triclinic HgGe15Si16S48 (P1, triclinic) by hybrid DFT (HSE06) → calculated band gap with spin-orbit coupling 2.44 eV
tetragonal GaCd2CuTe4 (I-42m, tetragonal) by r2SCAN+rVV10 → electron mass in the lightest direction 0.09 mₑ, electron mass in the heaviest direction 0.11 mₑ, electrons' distance to the next band at their edge 1.50 eV, electrons' least distance to the next band, among the states near their edge 1.38 eV, distance from the electrons' edge to the other spin's 0.00 eV, hole mass in the lightest direction 0.61 mₑ
orthorhombic HgGdCsTe3 (Cmcm, orthorhombic), (100) face, against: InP by band alignment (HSE06, as a correction to r2SCAN+rVV10) (remark: a learned potential puts a cut that couldn't be used 0.06 J/m² lower) → barrier for electrons from InP by HSE06 1.97 eV, barrier for holes from InP by HSE06 -1.66 eV, limiting barrier from InP by HSE06 -1.66 eV
tetragonal BiCa2 (I4/mmm, tetragonal) by r2SCAN+rVV10 → density 4.91 g/cm³, energy above competing phases -6 meV/atom, cohesive energy 3.26 eV/atom
cubic Bi2Pt3S2 (I2_13, cubic) by DFT (r2SCAN) → shear modulus 13 GPa, Young's modulus 36 GPa
TiGe2O6 (P42/mnm) by DFT (r2SCAN) → formation energy -2.29 eV per atom
cubic terbium stannate (Fd-3m, cubic) by hybrid DFT (HSE06) (remark: 4f levels left out) → calculated band gap 4.54 eV
orthorhombic Zn3Pd2Sr (Cmcm, orthorhombic) by DFT (r2SCAN) → calculated band gap 0.00 eV
orthorhombic GaTi3C (Cmcm, orthorhombic) by DFT (r2SCAN) → magnetic moment 0.00 μB per atom
monoclinic SnGa4O8 (C2/m, monoclinic) by r2SCAN+rVV10 → bulk modulus 166 GPa
triclinic Ga8Si7CO28 (P1, triclinic) by hybrid DFT (HSE06) → calculated band gap with spin-orbit coupling 5.65 eV
orthorhombic WThB4 (Cmmm, orthorhombic), (110) face by r2SCAN+rVV10 → work function 3.99 eV
Bi2SeS2 (R-3m) by hybrid DFT (HSE06) → calculated band gap 1.62 eV
CdGaSbSe (R3m) by r2SCAN+rVV10 → density 5.59 g/cm³, cohesive energy 2.92 eV/atom
tetragonal Ga3Ni4Mn (P4/mmm, tetragonal) by r2SCAN, from the Fermi surface → mean plasma frequency 4.56 eV
triclinic Mo3Cu2Se4 (P-1, triclinic), (110) face by DFT (r2SCAN) → surface energy 0.33 J/m²
triclinic WBi23Te24Se24 (P1, triclinic) by r2SCAN+rVV10 (remark: the magnetic order is undecided) → magnetic moment 0.02 μB per atom
CaScTi(PO4)3 (R3c), (11-20) surface by r2SCAN+U → surface energy 1.26 J/m²
triclinic Hf3Sc4O12 (P-1, triclinic), pH: 7 by a Pourbaix diagram (r2SCAN, with tabulated energies of ions and oxides) → driving force to decompose in water at pH 7 and 1.23 V 0.01 eV per atom, share of its atoms other than O and H that dissolve or leave as gas at pH 7 and 1.23 V 0.00 %, volume of the solids with oxygen that it turns into at pH 7 and 1.23 V, over its own 1.0
monoclinic PbCdSbP (Cc, monoclinic) by r2SCAN+rVV10 → calculated band gap 0.00 eV
tetragonal ordered Cd0.2Zn0.8Se (I-4m2, tetragonal) by hybrid DFT (HSE06) → calculated band gap 2.11 eV; vs experiment: Cd0.2Zn0.8Se (alloy, zincblende, F-43m): band gap = 2.37 eV (film, 300 K, spectroscopic ellipsometry)
monoclinic AgKPS3 (C2/m, monoclinic) by hybrid DFT (HSE06) → calculated least direct gap 2.57 eV
orthorhombic GaMg2SbN4 (Pmn2_1, orthorhombic) by hybrid DFT (HSE06) → magnetic moment 0.00 μB per atom
orthorhombic ScB3O6 (Ibam, orthorhombic) by hybrid DFT (HSE06) → calculated band gap 5.86 eV